Calculated properties

Calculations on GeLi2Sn3Te6 (space group C2/m, No. 12) with PBEsol yield a density of states within about 0.4 eV of the Fermi level of 0.343 states/eV per atom.
Calculations on Se2Te2TiZr (space group P-3m1, No. 164) with r²SCAN+D3(BJ) yield a volume of 26.3 Å³ per atom.
Calculations on Ga4O7Sn (space group Pc, No. 7) with MACE-MPA-0+D3(BJ) (machine-learned potential) yield a lowest optical phonon at the zone centre (negative if imaginary) of 48.25 cm⁻¹.
Calculations on BaGe6Pt2Sr (space group Amm2, No. 38) with TM yield a calculated band gap of 0.00 eV.
With rVV10, we obtain for C8H7BrO2 (space group P-1) (-1% biaxial strain in the (001) plane) (remark: doubtful) a hole mass (harmonic mean over directions) of 2.699 m_e.
With r²SCAN+D3(BJ)-ATM, we obtain for C6H14N2 (space group P21/c, No. 14) (+2.25% (001) biaxial strain) a volume of 7.9 Å³ per atom. When unstrained C6H14N2 (P21/c) is measured, the volume is 8.56 Å³/atom (170 K, diffraction).
Calculations on PPtY (space group P-6m2, No. 187) with PET-OMat-S (machine-learned potential) yield a bulk modulus of 124 GPa.
Calculations on Fe2Mn5Ni7 (space group P4/mmm, No. 123) (+3.6% (001) biaxial strain) with r2SCAN yield a density of states within about 0.4 eV of the Fermi level of 0.579 states/eV per atom, a spin polarisation near the Fermi level of -51.06 %, a largest spin moment on one atom of 3.922 μB, an energy relative to the unstrained cell of 24.93 meV/atom and a mean in-plane stress, positive in tension of 9.084 GPa.
With HSE06, we obtain for Cu2ZnSnS4 (space group Ama2) (+1.6% uniaxial strain along [100]) a density of states within about 0.4 eV of the Fermi level of 0.120 states/eV per atom.
With HSE06, we obtain for Ag4CuAuNb2Te8 (space group I-4m2) (at 1.5 GPa) a calculated smallest direct gap of 1.819 eV.
Calculations on CoLi9Mg2O3 (space group P-3m1, No. 164) with r2SCAN (remark: doubtful: the run may have ended in a false, metastable or unconverged electronic or spin state) yield a formation energy of -0.72 eV per atom.
Calculations on Bi4Cd2GeSn (space group Ama2, No. 40) with r2SCAN yield a density of 7.059 g/cm³, a mean distance to the nearest neighbour of 2.821 Å, a lattice constant a of 9.452 Å, a lattice constant b of 9.411 Å, a lattice constant c of 13.24 Å and a mean distance from the Bi site to its 4 nearest neighbours of 2.883 Å.